DFT results

crystal & symmetry & case & method & calculated VBM–CBM gap [eV] & expt. \\
\hline
orthorhombic In$_{4}$AsP$_{3}$ & No. 38 & - & HSE & 0.75 & - \\
tetragonal MoNi & No. 129 & (101) slab, film thickness 10.9 Å & GGA-PBEsol & 0.00 & - \\
hexagonal AgCuAl$_{2}$O$_{4}$ & No. 187 & (11-20) slab, film thickness 5.8 Å & PBE+D4 & 1.11 & - \\
cubic strontium difluoride & No. 225 & (111) slab, film thickness 6.8 Å & GGA-PBEsol & 6.25 & - \\
rutile titanium(IV) oxide & - & - & GGA-PBEsol & 1.92 & band gap 3.0 eV (rutile, bulk) \\
rhombohedral ScGeBiTe$_{4}$ & No. 160 & ultrathin sheet, number of layers: 2 & DFT-LDA & 0.00 & - \\
trigonal InGaAsP & No. 156 & (11-20) slab, film thickness 4.1 Å & GGA-PBEsol & 1.88 & - \\
tetragonal LaPd$_{2}$Sb$_{2}$ & No. 129 & (100) slab, film thickness 4.6 Å & GGA-PBE & 0.00 & bulk LaPd2Sb2 (CaBe2Ge2 type, P4/nmm): band gap 0 eV (a metal, no gap) \\
monoclinic Cd$_{2}$Al$_{4}$Se$_{3}$S$_{5}$ & No. 8 & - & PBE+D3(BJ) & 1.87 & - \\
orthorhombic Li$_{6}$Cl$_{4}$IBr & No. 65 & - & GW (G0W0@PBE) & 7.38 & - \\
NaCl-type scandium monobismuthide & - & (110) slab, film thickness 8.4 Å & revPBE & 0.00 & - \\
bcc indium metal & - & - & MS2 & 0.00 & In (I4/mmm): band gap 0 eV (a metal, no gap) \\
monoclinic FeVSi$_{2}$ & No. 4 & - & GGA-PBEsol & 0.00 & - \\
monoclinic TiVP$_{2}$Te$_{6}$ & No. 5 & ultrathin sheet, 1 layer thick & HSE & 0.00 & - \\
rhombohedral In$_{4}$GaSb$_{5}$ & No. 160 & (11-20) slab, film thickness 9.3 Å & r²SCAN & 0.90 & bulk Ga0.2In0.8Sb (alloy, F-43m): band gap 0.23 eV (polycrystal, 300 K, electrical and optical) \\
orthorhombic Zn$_{3}$SSe$_{2}$ & No. 36 & (100) slab, film thickness 5.9 Å & rSCAN & 2.98 & - \\
monoclinic HfTiS$_{4}$ & No. 7 & (010) slab, film thickness 18.6 Å & GGA-PBE & 0.69 & - \\
tetragonal W$_{4}$Mo$_{3}$ & No. 139 & (001) slab, film thickness 11.0 Å & GGA-PBEsol & 0.00 & - \\
β-gallium monoselenide & - & ultrathin sheet, 1 layer thick & MS2 & 2.49 & GaSe (P63/mmc): band gap 3.5 eV (film, doped, 1 layer, 77 K, scanning tunnelling spectroscopy) \\
Sn3CdSeTe3 & Pmmm & - & HSE03 & 0.00 & - \\
lanthanum trialuminide & - & (0001) thin film, roughly 9 angstroms thick & HSE & 0.00 & - \\
α-quartz germanium oxide & - & (0001) slab, film thickness 11.3 Å & r²SCAN & 3.73 & bulk GeO2 (hexagonal, quartz type, P3121): band gap 6.6 eV \\
cubic Si$_{3}$Ge$_{5}$ & No. 215 & - & r²SCAN & 0.65 & - \\
orthorhombic HfSnO$_{4}$ & No. 65 & - & HSE06@PBE & 3.94 & - \\
Cr$_{2}$I$_{3}$Br$_{3}$ & - & ultrathin sheet & RPBE+U & 1.33 & - \\
NaCl-type tin(II) selenide & - & (110) slab, film thickness 8.4 Å & HSE & 1.10 & bulk SnSe (orthorhombic distorted rocksalt): band gap 0.9 eV \\
rhombohedral GeSb$_{2}$Se$_{4}$ & No. 160 & - & DFT-LDA & 0.19 & - \\
Ga3Al3As4P2 & P1 & - & HSE & 2.15 & - \\
rokühnite (H$_{4}$FeO$_{2}$Cl$_{2}$) & - & - & GGA-PBE & 0.00 & - \\
trigonal ZrSSe & No. 156 & ultrathin sheet, 1 layer thick & HSE06@PBE & 1.51 & bulk ZrSSe (alloy, P-3m1): band gap 1.32 eV (optical absorption) \\
tetragonal Zr$_{4}$TaC$_{5}$ & No. 139 & - & GGA-PBE & 0.00 & - \\
CuPt-ordered In2PAs & R3m & (11-20) surface, 8.5 Å film & HSE06@PBE & 1.60 & - \\